Simulation summary

When Sr₂ZnO₃ (space group Pnma, #62) (-1% (100) biaxial strain) is calculated with r2SCAN (remark: without LO-TO splitting), the highest phonon wavenumber at q = 0 (without LO–TO splitting) is 532 cm-1.
When TiN (space group P6₃/mmc, #194) (from an initial WZ structure) is calculated with PBEsol, the ρ(300 K) is 17.4 μΩ-cm. In the lab, TiN (rock-salt, Fm-3m) shows a resistivity of 25 μΩ cm.
When Hf₃PtS₇Te (space group R3m, #160) is calculated with r²SCAN+rVV10, the enthalpy of formation is -1.33 eV/atom.
We ran r²SCAN+rVV10 on In2PbBr6 (space group R3) (remark: doubtful: it includes the strain energy of another functional's geometry) and found that its enthalpy of formation is -1.14 eV/atom.
We ran LDA on MgCd₃Se₂S₂ (space group Cmm2, #35) and found that its directionally averaged hole effective mass (harmonic mean) is 0.305 m_e, its Γ-point frequency of the computational cell's topmost phonon branch is 337.4 cm-1 and its enthalpy of mixing ΔH_mix from the P-43m end members MgCd₃S₄ and MgCd₃Se₄ is 5.726 meV/atom.
When SiGe (space group P3m1, #156) (pressure: 3 GPa) is calculated with HSE06, the lattice constant a is 3.876 angstrom, the c is 15.89 angstrom, the crystallographic density Dx is 4.043 g/cm^3, the average nearest-neighbour interatomic distance is 2.376 angstrom, the minimum first-shell coordination distance d_min of Ge is 2.375 angstrom and the maximum first-shell Ge–neighbour separation r_max is 2.391 angstrom.
We ran r2SCAN on ZrCuGaAl (space group Pmmm) and found that its enthalpy of formation is -0.47 eV/atom.
When Ga₂STe₂ (space group Imm2, #44) is calculated with PBEsol (remark: without LO-TO splitting), the highest phonon wavenumber at q = 0 (without LO–TO splitting) is 359 cm-1.
When Hg₂PCl₂ (space group C2/m, #12) is calculated with MACE-MPA-0 (machine-learned potential), the cell volume per atom is 25.7 Å³/atom.
We ran mBEEF on Co₂NiSi₆ (space group P-3m1, #164) and found that its cell volume per atom is 12.4 Å³/atom.
When wulfenite (PbMoO₄) (space group I4₁/a, #88) is calculated with B3LYP, the cell volume per atom is 15.7 Å³/atom. Measurements on PbMoO4 (I41/a) find a volume of 14.88 Å³/atom (diffraction).
When Li2AlH5 (space group P4/mmm) is calculated with SevenNet-0 (machine-learned potential), the enthalpy of formation is -0.13 eV/atom.
We ran PET-MAD-S 1.6 (machine-learned potential) on HfPdGe (space group P6₃mc, #186) and found that its compression modulus is 147 GPa.
When AgHg₂InSe₃S (space group Cm, #8) is calculated with PBEsol, the enthalpy of formation is -0.30 eV/atom.
When Ru₃Cu (space group Pmmm, #47) is calculated with r2SCAN, the cell volume per atom is 13.1 Å³/atom.
We ran HSE06 on SnNbGe2 (space group Pmc21) (remark: without LO-TO splitting) and found that its highest phonon wavenumber at q = 0 (without LO–TO splitting) is 272 cm-1.